Q: What does HSE06 hybrid DFT give for InAl₂N₃ (space group Cc, no. 9)?
A: The calculated direct band gap is 3.313 eV.

Task: estimate the HISS+SOC result for the (010) facet of InGa₄AlSb₆ (space group Cm, no. 8) (19.6 Å thick film).
Answer: calculated energy band gap 1.18 eV

Q: What does GGA-PBEsol give for the In_Au defect (site 2 of 3) in V₂Au₃ (space group P4/nmm, no. 129) (sublattice concentration 1/24) (remark: not the ground state; doubtful: the cells may be in different spin or electronic states, so their differences needn't come from the stated change)?
A: The substitution energy E_sub is 0.32 eV.

Task: estimate the r2SCAN meta-GGA result for a 2D form of PtOF₂ (space group Pca2₁, no. 29) (number of layers: 2).
Answer: electron affinity 8.18 eV

Q: What does r2SCAN meta-GGA give for the (001) facet of CoVO₄ (space group C2/m, no. 12) (5.9 Å thick film)?
A: The largest on-site spin moment is 2.467 μ_B.

Q: What does r2SCAN meta-GGA give for the S_Cl defect in Cs₂NaFeCl₆ (space group I4/mmm, no. 139) (sublattice concentration 1/18)?
A: The net spin magnetisation per cell is 14 μ_B and the largest on-site spin moment is 4.068 μ_B.

Q: What does r2SCAN meta-GGA give for the (10-10) facet of Pd₃AgCu₂ (space group P-3m1, no. 164) (9.4 Å thick film)?
A: The surface energy is 1.62 J/m2.

Q: What does GGA-PBEsol give for the Mn_Cu defect in Cu (Mn doping level: 3.7%)?
A: The DOS within ~0.4 eV of E_F is 0.335 states/eV per atom, the degree of spin polarisation around E_F is -15.51 %, the net spin magnetisation per cell is 4.413 μ_B and the largest on-site spin moment is 3.574 μ_B.

Q: What does r2SCAN meta-GGA give for HfPd6Zn5 (space group Cmmm)?
A: The cell volume per atom is 14.6 Å3/atom.

Q: What does r2SCAN+D3(BJ) give for a 2D form of SnPt₃S₈ (space group P2/m, no. 10) (number of layers: 2)?
A: The electron affinity is 4.87 eV.

Task: estimate the DFT-LDA result for the In_Al defect in LaYAl₂ (space group P4/mmm, no. 123) (sublattice concentration 1/16) (remark: doubtful: it includes the strain energy of another functional's geometry).
Answer: substitution energy E_sub -0.26 eV

Task: estimate the SevenNet-0 (machine-learned potential) result for Ti₅InBi₂ (space group I4/mcm, no. 140) (remark: without LO-TO splitting).
Answer: ω_max(Γ) 315 cm⁻¹

Task: estimate the SG4 result for the (010) facet of ZrCoSi (space group Pnma, no. 62) (7.6 Å thick film) (remark: doubtful: it includes the strain energy of another functional's geometry).
Answer: surface energy 2.77 J/m2

Task: estimate the GGA-PBEsol result for the Hf_Zr defect in ZrNbRu₂ (space group P4/mmm, no. 123) (sublattice concentration 1/8).
Answer: DOS within ~0.4 eV of E_F 0.955 states/eV per atom

Q: What does r2SCAN meta-GGA give for C substituting for N (next to 6 Ti) in HfTi2N3 (space group P4/nmm) (1 in 24)?
A: The lattice parameter a is 3.081 Å, the lattice parameter c is 13.06 Å, the ⟨d⟩ from the doped site to its 6 NNs is 2.123 Å and the volume change per atom is 0.216 %.

Task: estimate the BEEF-vdW result for the (101) facet of Sr₄Zn (space group I4/m, no. 87) (11.2 Å thick film).
Answer: calculated energy band gap 0.00 eV

Task: estimate the HSE06 hybrid DFT result for the (11-20) facet of KClF₆ (space group R-3, no. 148) (3.7 Å thick film) (remark: doubtful).
Answer: calculated energy band gap 4.34 eV

Q: What does GGA-PBEsol give for the (010) facet of HfTa₂MoC₄ (space group C2/m, no. 12) (4.7 Å thick film)?
A: The DOS within ~0.2 eV of E_F is 0.625 states/eV per atom.

Q: What does r2SCAN meta-GGA give for Al₃InPSb₃ (space group Pm, no. 6) (remark: doubtful: the gap is so narrow that the bands may be inverted)?
A: The conduction-band effective mass is 0.12 mₑ.

Q: What does TM give for Hf3ZrCo4 (space group R-3m)?
A: The DOS within ~0.4 eV of E_F is 0.618 states/eV per atom, the degree of spin polarisation around E_F is 54.34 % and the largest on-site spin moment is 1.214 μ_B.

Q: What does r2SCAN meta-GGA give for a neutral Pb vacancy (next to 6 Se) in MgPb5S2Se4 (space group P-1) (36-atom cell, from the pure elements) (remark: doubtful: it includes the strain energy of another functional's geometry)?
A: The formation energy is 2.00 eV.

Task: estimate the HSE06 hybrid DFT result for a neutral H vacancy in a sheet of LaHI2 (64-atom cell).
Answer: calculated max. energy gap near E_F 2.547 eV, calculated ε(lowest unoccupied) − ε(highest occupied) 1.239 eV, net spin magnetisation per cell 1 μ_B and largest on-site spin moment 0.068 μ_B

Task: estimate the HSE06 hybrid DFT result for PdNiSn₄ (space group P2₁/c, no. 14).
Answer: calculated energy band gap 0.00 eV

Task: estimate the SevenNet-0 (machine-learned potential) result for TaPt₃Ni (space group C2/c, no. 15).
Answer: formation energy per atom -0.56 eV/atom

Task: estimate the WC result for NiAs-type ScTe (space group P63/mmc).
Answer: DOS within ~0.2 eV of E_F 0.802 states/eV per atom and average Fermi velocity 3.405 10⁵ m/s

Q: What does DFT-LDA give for the (311) facet of PtIn₂ (space group Fm-3m, no. 225) (5.8 Å thick film)?
A: The calculated energy band gap is 0.00 eV.

Q: What does MACE-MPA-0 (machine-learned potential) give for KRbAg₂O₄ (space group Amm2, no. 38)?
A: The cell volume per atom is 21.2 Å3/atom.

Experimentally, BaB6 (Pm-3m) has a formation enthalpy of -0.493 eV/atom (298 K).
Q: What does GGA-PBEsol give for BaB6 (space group Pm-3m)?
A: The formation energy per atom is -0.44 eV/atom.

Q: What does r2SCAN+SOC give for F substituting for B in AlB2-type ScB2 (space group P6/mmm) (1 in 16)?
A: The substitution energy E_sub is -0.16 eV.

In the lab, undoped KBiS2 (R-3m) shows a band gap of 1.55 eV (powder, diffuse reflectance).
Task: estimate the r2SCAN meta-GGA result for the neutral V_K defect in KBiS₂ (space group P-3m1, no. 164) (cell size N_atoms = 36).
Answer: calculated max. energy gap near E_F 1.566 eV and calculated ε(lowest unoccupied) − ε(highest occupied) 0.000 eV

Task: estimate the DFT-LDA result for bcc Na.
Answer: DOS within ~0.4 eV of E_F 0.481 states/eV per atom

Q: What does GGA-PBEsol give for the neutral V_Sc defect in Sc₂IrAg (space group Fm-3m, no. 225) (cell size N_atoms = 32)?
A: The DOS within ~0.4 eV of E_F is 0.615 states/eV per atom.